DFT results

r²SCAN predicts that zinc-blende InP (F-43m) has a calculated band gap of 1.02 eV. Experiment gives it a band gap of 1.35 eV (sphalerite, at Γ).
GGA-PBEsol gives CdSnO3 (cadmium metastannate) (Cm, monoclinic) a calculated band gap of 0.00 eV. In the lab, CdSnO3 (Pnma) shows a band gap of 3.0 eV (powder).
GW (G₀W₀@LDA) predicts that KCl (Fm-3m) (at 3 GPa) has a calculated band gap of 8.10 eV. Measurements on KCl (Fm-3m) at ambient pressure find a band gap of 8.5 eV.
HSE06@PBE gives Hg3Bi2S2Cl8 (C2/m) a calculated band gap of 3.98 eV. When it is measured, the band gap is 3.26 eV (optical measurement).
WC gives SnGe2N4 (R3m, rhombohedral) a calculated band gap of 0.62 eV.
mBJ predicts that LaScO3 (lanthanum scandate) (P-3m1, trigonal) (in the LaYO3 lattice) has a calculated band gap of 3.96 eV. In experiments on unstrained LaScO3 (Pnma), the band gap is 6.0 eV (onset of optical conductivity).
HSE06@PBE gives ordered Ba0.5Sr0.5Mg2Bi2 (P-3m1, trigonal) (under uniaxial strain of +1.2% in the [1-100] direction) a calculated band gap of 0.95 eV.
WC predicts that BeZnSeTe (P3m1) has a calculated band gap of 1.39 eV.
GGA-PBE gives rutile hafnium oxide a calculated band gap of 3.95 eV. As measured, HfO2 (phase not stated) has a band gap of 5.68 eV.
GGA-PBE predicts that C3Si5 (Pm, monoclinic) has a calculated band gap of 0.00 eV.
GGA-PBE predicts that TiSiC2 (Cm, monoclinic) (+1.6% equibiaxial strain in (001)) has a calculated band gap of 0.96 eV.
PBE0 gives H12CrAs4Cl2I (C2/m, monoclinic) a calculated band gap of 3.37 eV.
PBE0@PBE predicts that GaYN2 (R3m, rhombohedral) has a calculated band gap of 2.83 eV.
HSE06@PBE gives AgMg2GaS4 (Pmn2_1, orthorhombic) a calculated band gap of 3.42 eV.
GGA-PBEsol predicts that ZrTa2Nb3N6 (Cm, monoclinic) (under uniaxial strain of -0.75% in the [001] direction) has a calculated band gap of 0.00 eV.
GGA-PBE gives SnGeSi10 (Cm) (+1.5% shear strain between [001] and [010]) a calculated band gap of 0.26 eV.